Calculated properties

PtAs (P-3m1); PET-OMat-S (machine-learned potential); cell volume per atom: 19.9 Å^3/atom
AgSScSe (Cm, monoclinic), (010) in-plane biaxial strain of -1%; r²SCAN; cell volume per atom: 20.6 Å^3/atom
CuAgIn2Se2Te2 (P1); HSE; cell volume per atom: 29.3 Å^3/atom
Rb2ZrCl2Br4 (C2/m), -2% uniaxial strain along [010]; r²SCAN; cell volume per atom: 32.4 Å^3/atom
GaB4N4Sb (Imm2); optPBE-vdW; cell volume per atom: 9.6 Å^3/atom
P4ReTa2W (P-6m2, hexagonal); GGA-PBEsol; cell volume per atom: 14.7 Å^3/atom
AsCdCu (P6_3mc, hexagonal); HSE; cell volume per atom: 21.1 Å^3/atom
4H-CSi; LDA; cell volume per atom: 10.2 Å^3/atom; vs measured: CSi (24-layer polytype, R3m): volume 10.37 Å³/atom (diffraction)
Ba2IrZnN (P4/mmm); MS0; cell volume per atom: 25.2 Å^3/atom
scheelite-type O4VY (I4_1/a, tetragonal), (100) in-plane biaxial strain of -2%; GGA-PBEsol; cell volume per atom: 11.4 Å^3/atom; vs measured: unstrained O4VY (I41/amd): volume 13.28 Å³/atom (diffraction)
LiNOTi (Pmmn, orthorhombic); BLYP; cell volume per atom: 9.7 Å^3/atom
AlCaGa3O7 (P1, triclinic), +2% [010] uniaxial strain; HSE; cell volume per atom: 13.4 Å^3/atom
CuPd2Zn (Fm-3m, cubic); LDA; cell volume per atom: 12.8 Å^3/atom
CuLiO4Sr2 (P4/mmm, tetragonal); SG4; cell volume per atom: 13.0 Å^3/atom
Sn2Pb3Si3 (Cmm2); HSE; cell volume per atom: 30.7 Å^3/atom
PdAuNiSn2 (P3m1), -0.5% biaxial strain in the (10-10) plane; HSE; cell volume per atom: 18.2 Å^3/atom